NbVRu3Sn2 (space group R3m) / PET-OMAD-S (machine-learned potential) / formation energy -0.24 eV/atom
tetragonal Ir₃Pt (space group I4/mmm, tetragonal) / r2SCAN / theoretical band gap 0.00 eV
monoclinic C₂₂H₁₄N₂ (space group P2₁/c, monoclinic), under 2 GPa pressure / HSE06+D3 / volume 8.4 Å³/atom; vs measured: C22H14N2 (P21/c) at ambient pressure: volume 9.59 Å³/atom (293 K, diffraction)
monoclinic MgHg₃SeSTe₂ (space group Cm, monoclinic) / PBEsol / formation energy -0.40 eV/atom